Computed values

[PET-MAD-S 1.6+D3(BJ) (machine-learned potential)] Y2InN3 [P-3m1], at 15 GPa: atomic volume = 12.7 Å³/atom
[SCAN] Ca3La3Sn2 [Pmmm], -3% biaxial strain in the (001) plane: computed electronic band gap = 0.00 eV
[DFT-PBEsol] ordered AlP0.5As0.5 [R3m], +1.2% shear, axes [0001] and [1-100]: strain energy = 0.360 meV atom⁻¹, shearing stress = 0.444 GPa
[DFT (r2SCAN)] alpha-Ti [P63/mmc]: C13 = 78.46 GPa, C33 = 202.0 GPa, C44 = 52.18 GPa, Poisson's ratio (Voigt–Reuss–Hill average) = 0.297, longitudinal acoustic velocity (polycrystalline average) = 6.503 km/s, isotropic aggregate V_S = 3.493 km/s [observed: C13 = 69 GPa (hcp), C33 = 181 GPa (hcp), C44 = 46.7 GPa (single crystal, 300 K), Poisson's ratio = 0.33 (alpha, hcp, commercially pure), longitudinal speed of sound = 6100 m/s (298 K), transverse speed of sound = 3.12 km/s]
[DFT-PBEsol] Cs2CdPbCl6 [Fm-3m]: formation energy = -1.54 eV/atom
[PET-OMat-S (machine-learned potential)] beryllium [P63/mmc]: C44 = 143.3 GPa, Poisson's ratio (Voigt–Reuss–Hill average) = 0.109, longitudinal acoustic velocity (polycrystalline average) = 12.31 km/s, isotropic aggregate V_S = 8.155 km/s, θ_D from the mean sound velocity = 1337 K [observed: C44 = 162.2 GPa (single crystal, 300 K), Poisson's ratio = 0.08 (I-70-A optical grade), longitudinal speed of sound = 12678 m/s (hcp, polycrystal), transverse speed of sound = 8.88 km/s (polycrystal, 295 K), Debye temperature = 1440 K (hcp, low-temperature value)]
[DFT-PBE] TiPtSe4 [P2/m] (remark: doubtful: it includes the strain energy of another functional's geometry): formation energy = -0.66 eV/atom
[DFT (r2SCAN)] Ta2Nb2WC5 [R-3m], +1% (0001) biaxial strain: atomic volume = 11.2 Å³/atom
[GW (G0W0 from PBEsol)] NaAgBr2 [P4/mmm]: computed minimum direct energy gap = 4.205 eV
[WC] WMoGe2Si2 [Amm2], +1% (001) biaxial strain (remark: doubtful): N(E) within ~0.2 eV of E_F = 0.154 states/eV per atom
[DFT-PBEsol] Mo3AlC2 [P63/mmc]: atomic volume = 12.2 Å³/atom
[EAM (force field)] FeNi5 [P-3m1], +2.4% uniaxial strain along [0001]: strain energy = 5.463 meV atom⁻¹, uniaxial stress σ (positive in tension) = 6.443 GPa